Benchmark for CaFe2(PO4)2(OH) (Pbam)

Volume: calculated: r²SCAN+U 11.06 Å³/atom | measured: 10.98 Å³/atom (diffraction)
Density: calculated: r²SCAN+U 3.59 g/cm³ | measured: 3.615 g/cm³ (melonjosephite, X-ray cell)